Calculated properties

3C-silicon carbide (F$\bar{4}$3m, #216), uniaxial strain ε = +1% along [110] by PBEsol (remark: without LO-TO splitting) => highest optical phonon frequency at Γ 786 cm⁻¹; vs expt.: unstrained SiC (3C (zinc blende), F-43m): highest zone-centre phonon 797.5 cm⁻¹ (292 K, FTIR reflectance)